DFT results

formula  space group  case  theory  remark  result  measured
orthorhombic AgCaSi<sub>2</sub>Zn  F222, #22  ordered F222 structure  DFT-HSE06  doubtful: it includes the strain energy of another functional's geometry  E<sub>form</sub> -0.30 eV per atom  -
rhombohedral Ni  R-3m, #166  -  EAM (force field)  -  atomic volume 11.0 Å3/atom  Ni (Fm-3m): volume 10.94 Å³/atom (diffraction)